First-principles data

* In4P3As [Amm2, #38]: MACE-MPA-0+D3(BJ) (machine-learned potential) V/N 26.6 Å^3/atom
* Mg2CdAsP [Pmm2, #25], -1.2% [010] uniaxial strain: GGA-PBEsol cell length a 3.834 Å, b-axis length 3.810 Å, c lattice constant 20.77 Å, ρ_calc 4.382 g/cm³, nearest-neighbor distance averaged over all atoms 2.641 Å, distance from arsenic to the closest atom in its first coordination shell 2.687 Å
* H2TaNbO6 [R3]: GGA-PBE reciprocal of the direction-averaged inverse hole effective mass 1.023 m₀
* BaSr3Pb4 [Cm], +1% biaxial strain in the (001) plane: GGA-PBE cell length a 10.47 Å, b-axis length 9.573 Å, c lattice constant 6.787 Å, ρ_calc 6.497 g/cm³, nearest-neighbor distance averaged over all atoms 3.360 Å, distance from lead to the closest atom in its first coordination shell 3.157 Å
* WMoN2 [P63/mmc, #194]: GGA-PBEsol lowest zone-center optical phonon frequency (negative if imaginary) 80.66 cm^-1
* Nb2AsP [Cc], -0.8% biaxial strain in the (001) plane: MACE-MPA-0 (machine-learned potential) V/N 16.3 Å^3/atom
* CdI2-type FeBr2 [P-3m1], -0.5% uniaxial strain along [11-20]: DFT-LDA total magnetic moment per atom 1.33 Bohr magnetons per atom; vs lab value: unstrained FeBr2 (P-3m1): saturation moment per atom = 1.416 μB (in a saturating field, 4.2 K, magnetization above the metamagnetic transition at 3.15 T)
* rock salt PbTe [Fm-3m, #225], -2.4% [001] uniaxial strain: GW (G0W0 from PBE) theoretical VBM–CBM gap 0.96 eV; vs lab value: unstrained PbTe (Fm-3m): band gap = 0.31 eV (direct)
* V6CuNi [Pm-3, #200]: optB88-vdW V/N 12.9 Å^3/atom
* YGaN2 [P3m1, #156]: GGA-PBE V/N 15.3 Å^3/atom
* Ti2SiGe [C2/m, #12], +1.2% (001) biaxial strain: GGA-PBE lowest zone-center optical phonon frequency (negative if imaginary) 76.12 cm^-1
* Zr3Ag [Pm-3m, #221]: GGA-PBE DOS within ~0.2 eV of EF 1.302 states/eV per atom, mean Fermi velocity ⟨vF⟩ 2.857 10⁵ m/s
* TiSi [Cmmm, #65], -2.4% [001] uniaxial strain: DFT-LDA lowest zone-center optical phonon frequency (negative if imaginary) 153.9 cm^-1
* Zn2PBr, sheet, +0.75% uniaxial strain along a shortest lattice vector: GGA-PBEsol nearest-neighbor distance averaged over all atoms 2.352 Å, geometric thickness (center to center of the outermost atoms) 3.619 Å, distance from phosphorus to the closest atom in its first coordination shell 2.249 Å, longest P bond length in the first coordination shell 2.292 Å, in-plane lateral strain -0.347 %
* CoRhAl [P3m1, #156]: GGA-PBE total magnetic moment per atom 0.35 Bohr magnetons per atom
* NiAgIn [P63/mmc, #194]: GGA-PBE formation energy 0.15 eV/atom
* CoNi2RhAl4 [Fmm2, #42]: GGA-PBEsol DOS within ~0.4 eV of EF 0.520 states/eV per atom, spin polarisation near the Fermi level -0.22 %, maximum spin magnetic moment on a single atom 0.412 Bohr magnetons, total energy with respect to the Pmmm-ordered phase 6.193 meV atom⁻¹
* ZnGeSi2P4 [I-4]: PET-OMat-S (machine-learned potential) V/N 20.2 Å^3/atom
* TaAl [P4/mmm, #123]: GGA-PBEsol V/N 16.4 Å^3/atom
* wurtzite AlP [P63mc, #186]: WC electron effective mass m* 0.32 m₀
* WTi2Se6 [C2/m, #12]: r²SCAN+rVV10 V/N 21.3 Å^3/atom
* ZrNbMn [Imma, #74], +1.6% [001] uniaxial strain: GGA-PBE longest Nb bond length in the first coordination shell 3.086 Å, average strain perpendicular to the loading direction -0.633 %
* MnCoPdNi [Pmm2, #25], +2% (010) biaxial strain: WC total magnetic moment per atom 1.55 Bohr magnetons per atom
* 8H-SiC: GFN1-xTB (tight binding) electron effective mass m* 0.53 m₀; vs lab value: SiC (α, wurtzite, P63mc): electron mass = 0.6 m_e
* Al3Ni2 [R-3m], +2% uniaxial strain along [0001], other dimensions held: GGA-PBE theoretical VBM–CBM gap 0.00 eV
* SnGe3Te4 [R3m, #160]: optB88-vdW formation energy -0.17 eV/atom
* ZrO2 [Pbca, #61]: GGA-PBE ρ_calc 5.019 g/cm³, nearest-neighbor distance averaged over all atoms 2.068 Å, cell length a 5.597 Å, b-axis length 10.01 Å, c lattice constant 5.820 Å, average distance from the Zr site to its 6 nearest neighbors 2.116 Å; vs lab value: ZrO2 (monoclinic, P21/c): density = 5.89 g/cm³ (298 K)
* PtSi [P63mc]: r²SCAN formation energy -0.42 eV/atom; vs lab value: PtSi (Pnma): formation enthalpy = -120 kJ/mol, or -0.62 eV/atom (298.15 K)
* MgCd2ZnSe4 [Amm2, #38]: GGA-PBEsol formation energy -0.74 eV/atom
* WTeSe, sheet, +1.5% biaxial strain in its plane: GGA-PBE electron affinity 3.74 eV
* Sn3SiO8 [Cmmm, #65], +2% (100) biaxial strain: GGA-PBE cell length a 6.541 Å, b-axis length 6.746 Å, c lattice constant 6.338 Å, ρ_calc 6.082 g/cm³, nearest-neighbor distance averaged over all atoms 1.941 Å, distance from oxygen to the closest atom in its first coordination shell 1.858 Å
* TaVSe2 [R-3m, #166]: SevenNet-l3i5 (machine-learned potential) (remark: doubtful: it relaxed to a cell whose proportions differ from the given one's by over 8%) lowest zone-center optical phonon frequency (negative if imaginary) 35.96 cm^-1